Calculated properties

* TiTaNb2Co8 (space group P3m1), Pt dopant on a Co site (site 4 of 4), 1 in every 24 substituted: r²SCAN (remark: doubtful) unit-cell parameter a 4.796 Å, lattice parameter c 7.790 Å, average distance from the dopant site to its 6 nearest neighbors 2.503 Å, relative change in mean atomic volume 1.352 %
* MnFe4 (space group R-3m), Cu dopant on a Mn site, 1 in every 7 substituted: r²SCAN (remark: doubtful: the cell isn't fully relaxed) average DOS within approximately ±0.4 eV of the Fermi level 0.874 states/eV per atom, spin polarisation near the Fermi level -45.35 %, total spin moment ms of the cell 93.84 Bohr magnetons, maximum spin magnetic moment on a single atom 3.227 Bohr magnetons
* RbBaRhF6 (space group F-43m), Cl substituting for F, 4.17% Cl: HSE12 calculated widest DOS gap near the Fermi level EF 5.029 eV, calculated electronic gap between occupied and empty levels 5.029 eV
* Pd3Au3Cu2 (100) (space group Immm), 9.8 Å thick: r²SCAN calculated bandgap 0.0 eV
* BaVN3 (100) (space group Cmcm), 4.2 Å thick: PET-OMat-S (machine-learned potential) (remark: doubtful: the cells may differ in a second way, such as a distortion that only some of them made, so their differences needn't come from the stated change) γ_surf 1.1 J/m^2
* MgCoGe (space group P4/nmm): r²SCAN average DOS within approximately ±0.2 eV of the Fermi level 0.482 states/eV per atom
* KSrNb2O6 (space group Cmmm): r²SCAN average DOS within approximately ±0.4 eV of the Fermi level 0.184 states/eV per atom
* MnAlGe (100) (space group Pnma), 9.3 Å thick: r²SCAN γ_surf 1.4 J/m^2
* Ta4Mo3 (11-20) (space group R3m), 9.1 Å thick: HSE06 (remark: doubtful: it includes the strain energy of another functional's geometry) γ_surf 2.9 J/m^2
* CaLa2ZrO6 (10-10) (space group R-3), 3.4 Å thick: r2SCAN+D3(BJ)-ATM IP 4.7 eV
* SrPdPt2O6 (space group Cmmm), Cu dopant on a Pd site, 1 in every 4 substituted: r²SCAN substitution energy E_sub 0.0 eV
* chalcopyrite ZnGeN2 (110), 9.6 Å thick: MACE-MPA-0 (machine-learned potential) γ_surf 1.6 J/m^2
* La2Sn2O7 (space group Fd-3m), Ba dopant on a La site, 1 in every 8 substituted: HSE06 calculated widest DOS gap near the Fermi level EF 4.101 eV, calculated electronic gap between occupied and empty levels 0.000 eV, maximum spin magnetic moment on a single atom 0.072 Bohr magnetons; vs measured: undoped La2Sn2O7 (pyrochlore, Fd-3m): band gap = 4.5 eV
* RuNi2Cu (11-20) (space group P-6m2), 5.1 Å thick: HSE06 (remark: doubtful) vacuum work function 4.3 eV
* Ag3Cu2Al3 (space group P3m1), neutral Cu vacancy (next to 3 Ag and 9 Cu), 32-atom cell: r²SCAN average DOS within approximately ±0.4 eV of the Fermi level 0.278 states/eV per atom
* CrWCN (space group P3m1): HSE06 (remark: doubtful: it includes the strain energy of another functional's geometry) formation energy per atom 0.0 eV atom⁻¹
* Y6SiTe3S2 (space group C2/m): r²SCAN average volume per atom 26 Å³ per atom
* BaCuO2 (space group P4/mmm), F substituting for O, 1 in 16: SevenNet-l3i5 (machine-learned potential) substitution energy E_sub -2.0 eV
* BaAgBiSe3 (space group P21/m), Sn substituting for Bi, 1 in 4: SCAN total spin moment ms of the cell 1 Bohr magnetons, maximum spin magnetic moment on a single atom 0.213 Bohr magnetons
* NaIO3 (space group Pnma): HSE06 average volume per atom 15 Å³ per atom; vs measured: volume = 14.94 Å³/atom (diffraction)
* Zr4NbCN4 (space group R3m), neutral N monovacancy (site 1 of 4), calculated in a cell of 30 atoms: PBEsol (remark: doubtful: it relaxed to a cell whose proportions differ from the given one's by over 8%) average DOS within approximately ±0.4 eV of the Fermi level 0.343 states/eV per atom
* HgGeTe (space group P3m1), Ga dopant on a Hg site, doped with 11.1% gallium: LDA average DOS within approximately ±0.4 eV of the Fermi level 0.296 states/eV per atom
* Mg4Au2Zn (space group R-3m), neutral Au monovacancy, calculated in a cell of 28 atoms: vdW-DF-cx average DOS within approximately ±0.4 eV of the Fermi level 0.327 states/eV per atom
* ordered Hg0.25Zn0.75Se0.0625S0.9375 (space group Cm): HSE06 calculated widest DOS gap near the Fermi level EF 2.166 eV, calculated electronic gap between occupied and empty levels 2.166 eV